At the r2SCAN level, a neutral Sb vacancy (next to 1 Al and 3 In) in InAlSb2 [R3m, No. 160] (simulation box of 28 atoms) shows a computed max. energy gap near EF of 0.648 eV and a computed occupied-unoccupied gap of 0.000 eV. According to PBE, Sc2ZrAs2Se2 [Pmmm, No. 47] has a density of electronic states g(E) within roughly 0.4 eV on either side of the Fermi level of 0.386 states/eV per atom. According to r²SCAN+rVV10, a free-standing 2D crystal of AgSb2AlSe5 [P3m1, No. 156] (1 monolayer) has a density of electronic states g(E) within roughly 0.2 eV on either side of the Fermi level of 0.229 states/eV per atom. According to PBEsol, TiVO4 [Pc, No. 7] has a density of electronic states g(E) within roughly 0.4 eV on either side of the Fermi level of 0.332 states/eV per atom, a spin polarization around the Fermi energy of 91.21 % and a highest spin magnetic moment among all atomic sites of 1.101 μ_B. At the revTPSS level, a neutral Mn interstitial in In2Mn2O7 [Fd-3m] (44-atom cell) shows a cell spin magnetic moment of 27 μ_B and a highest spin magnetic moment among all atomic sites of 3.651 μ_B. At the PBEsol level, rock salt scandium(III) nitride(001) (t_film = 8.9 Å) shows a work function φ of 3.5 eV. According to WC, HfGeSi2O8 [I-4m2, No. 119] has an electron effective mass of 0.37 m_0. At the RPBE level, the (11-20) surface of GaAlP2 [R3m] (5.8 Å film) shows an ionization energy of 5.4 eV. At the PBEsol level, the (11-20) surface of HfMoN2 [P-6m2] (4.4 Å film) shows an average nearest-neighbour interatomic distance of 2.083 Å, a slab thickness between the outermost nuclei of 2.950 Å and a shortest interatomic distance of 2.019 Å. According to PBEsol, ThCo2Si2(100) [I4/mmm, No. 139] (t_film = 4.0 Å) has a surface formation energy of 2.1 J/m². According to LDA, Sr4ZrTiMn2O12 [I4/mmm] (remark: not the ground state) has a highest spin magnetic moment among all atomic sites of 2.545 μ_B. At the PET-OMat-S (machine-learned potential) level, MnFe3 [Cmmm] shows a compression modulus of 161 GPa. According to HSE06@PBE, the (10-10) surface of wurtzite InP [P63mc] (14.3 Å film) has a CBM depth below vacuum of 3.8 eV. Measurements on InP (zincblende, F-43m) find an electron affinity of 4.38 eV. According to PBEsol, Ti2NbCN2(001) [Immm, No. 71] (t_film = 13.7 Å) has a work function φ of 3.2 eV. At the PBE level, InSc2N3(10-10) [P-3m1, No. 164] (t_film = 11.2 Å) shows a CBM depth below vacuum of 3.4 eV. According to PBE, RuNiSnSi [Pmn21, No. 31] has a cell volume per atom of 16 A^3/atom. According to rSCAN, B1 lithium chloride(110) (t_film = 9.0 Å) (remark: doubtful: it includes the strain energy of another functional's geometry) has a surface formation energy of 0.4 J/m². At the PBE level, WTaS3Se [P3m1, No. 156] shows a density of electronic states g(E) within roughly 0.4 eV on either side of the Fermi level of 0.346 states/eV per atom. According to PBEsol, Y2TaNbO8 [C222] has a theoretical density of 5.530 g/cc, an average nearest-neighbour interatomic distance of 2.004 Å, a unit cell dimension a of 5.633 Å, a b lattice parameter of 10.97 Å, a c of 5.633 Å and an average bond length from Nb to its 6 closest atoms of 1.995 Å. According to HSE03, ZnSnPAs(010) [Cc, No. 9] (t_film = 12.3 Å) has a CBM depth below vacuum of 4.3 eV. According to TPSS, Ga substituting for Sn in LiNbO3-type ZnSnO3 [R3c] (1 in 8) has a computed max. energy gap near EF of 1.558 eV and a computed occupied-unoccupied gap of 0.000 eV. In the lab, undoped ZnSnO3 (R3c) shows a band gap of 3.4 eV. At the PBEsol level, Na2BrCl [P4/mmm, No. 123] shows an E_form of -1.8 eV atom⁻¹. At the LDA level, RhCo [R-3m, No. 166] shows a computed band gap Eg of 0.0 eV. According to LDA, a neutral Mo vacancy (next to 6 Se) in WMoS2Se2 [P3m1, No. 156] (simulation box of 36 atoms) has a cell spin magnetic moment of 0.006 μ_B and a highest spin magnetic moment among all atomic sites of 0.001 μ_B. At the HSE06@PBE level, zinc blende ZnSe(110) [F-43m, No. 216] (t_film = 10.0 Å) shows a CBM depth below vacuum of 3.6 eV. Experimentally, it has an electron affinity of 4.12 eV ((110) face, photoemission ionisation energy minus band gap). At the rev-vdW-DF2 level, a free-standing 2D crystal of Ge2SSe [P21/m, No. 11] (thickness of 2 layers) shows a computed minimum direct energy gap of 1.177 eV. Measurements on bulk Ge2SSe (alloy, Pnma) find a smallest direct gap of 1.38 eV (polarised absorption and photoreflectance). At the optB86b-vdW level, a free-standing 2D crystal of NbWS4 [Cm, No. 8] (thickness of 2 layers) shows a work function φ of 6.1 eV. At the r2SCAN level, CdPbSTe(11-20) [R3m, No. 160] (t_film = 8.4 Å) shows a surface formation energy of 0.2 J/m². At the PBEsol level, a neutral In vacancy in bismuth indate [R32, No. 155] (30-site supercell, all Δμ = 0 relative to the elemental phases) (remark: doubtful) shows a formation enthalpy of 4.8 eV. According to AM05, the (001) surface of ZrTa2C3 [Immm] (4.8 Å film) has a computed band gap Eg of 0.0 eV. At the r2SCAN level, Cd9ZnHg2S12 [Cm, No. 8] shows a theoretical density of 5.150 g/cc, an average nearest-neighbour interatomic distance of 2.501 Å, a unit cell dimension a of 15.27 Å, a b lattice parameter of 12.43 Å, a c of 7.162 Å and a conventional unit cell angle β of 117.9 °. At the PBEsol level, Li4BaP2 [I41/amd, No. 141] shows a lowest zone-center optical phonon frequency (negative if imaginary) of 31.88 cm^-1.